DFT results

## tetragonal Nb2Ta2Na3KO12 (P-4m2)
DFT-PBE results
density: 5.535 g/cm³
mean distance to the nearest neighbour: 2.136 Å
lattice constant a: 5.639 Å
lattice constant c: 7.996 Å
mean distance from K to its 12 nearest neighbours: 2.839 Å
mean distance from Na to its 12 nearest neighbours: 2.817 Å

## monoclinic Nb2Br5Cl3 (Cm)
PBE+D3(BJ) results
density: 4.205 g/cm³
mean distance to the nearest neighbour: 2.484 Å
lattice constant a: 12.15 Å
lattice constant b: 6.955 Å
lattice constant c: 8.618 Å
β of the conventional cell: 131.4 °

## SnSiO4 (P21)
DFT-PBE results
density: 3.529 g/cm³
mean distance to the nearest neighbour: 1.744 Å
lattice constant a: 5.288 Å
lattice constant c: 7.744 Å
β of the conventional cell: 90.07 °
mean distance from Sn to its 4 nearest neighbours: 1.978 Å

## triclinic WNbHf2O8 (P1)
DFT-PBE results
density: 9.377 g/cm³
mean distance to the nearest neighbour: 2.069 Å
lattice constant a: 5.096 Å
lattice constant b: 5.113 Å
lattice constant c: 5.293 Å
mean distance from W to its 7 nearest neighbours: 2.099 Å

## monoclinic In3ZrHf2C6 (P2/m)
DFT-PBEsol results
density: 9.179 g/cm³
mean distance to the nearest neighbour: 2.317 Å
lattice constant a: 5.652 Å
lattice constant b: 3.373 Å
lattice constant c: 8.209 Å
β of the conventional cell: 91.39 °

## Li9BiSb2 (Immm)
DFT-PBEsol results
density: 4.072 g/cm³
mean distance to the nearest neighbour: 2.817 Å
lattice constant a: 4.628 Å
lattice constant b: 6.537 Å
lattice constant c: 13.88 Å
mean distance from Sb to its 8 nearest neighbours: 2.818 Å

## La3AlC (Pm-3m)
DFT-PBE results
density: 5.374 g/cm³
mean distance to the nearest neighbour: 2.817 Å
lattice constant a: 5.202 Å
mean distance from La to its 2 nearest neighbours: 2.601 Å

## spinel CdAl2S4 (Fd-3m)
DFT-r2SCAN results
density: 3.584 g/cm³
mean distance to the nearest neighbour: 2.442 Å
lattice constant a: 10.30 Å
mean distance from S to its 4 nearest neighbours: 2.448 Å
lab value: density = 3.65 g/cm³ (spinel, high-pressure phase, made at 4.5 GPa and 400 C, X-ray density), a = 10.24 Å (powder, experimental value quoted from ICSD 43025)

## rhombohedral AgCu3SO (R3m)
DFT-PBE results
density: 5.582 g/cm³
mean distance to the nearest neighbour: 1.973 Å
lattice constant a: 5.919 Å
lattice constant c: 10.19 Å
mean distance from Ag to its 2 nearest neighbours: 2.365 Å
mean distance from Cu to its 2 nearest neighbours: 1.997 Å

## orthorhombic ZrSiO4 (zirconium silicate) (Pmc21)
DFT-PBEsol results
density: 2.960 g/cm³
mean distance to the nearest neighbour: 1.754 Å
lattice constant a: 5.966 Å
lattice constant b: 8.256 Å
lattice constant c: 4.176 Å
mean distance from Zr to its 4 nearest neighbours: 2.022 Å
lab value: ZrSiO4 (zircon, I41/amd): density = 4.7 g/cm³ (298 K)

## rhombohedral NaTaO3 (sodium tantalate) (R-3)
DFT-r2SCAN results
density: 6.525 g/cm³
mean distance to the nearest neighbour: 2.002 Å
lattice constant a: 5.335 Å
lattice constant c: 15.61 Å
mean distance from Na to its 6 nearest neighbours: 2.410 Å
lab value: NaTaO3 (perovskite type, Pnma): density = 7.119 g/cm³ (X-ray cell volume)

## rhombohedral BiPt4Sb7 (R3)
DFT-r2SCAN results
density: 10.95 g/cm³
mean distance to the nearest neighbour: 2.696 Å
lattice constant a: 9.288 Å
lattice constant c: 11.22 Å
mean distance from Bi to its 4 nearest neighbours: 2.795 Å
mean distance from Sb to its 4 nearest neighbours: 2.734 Å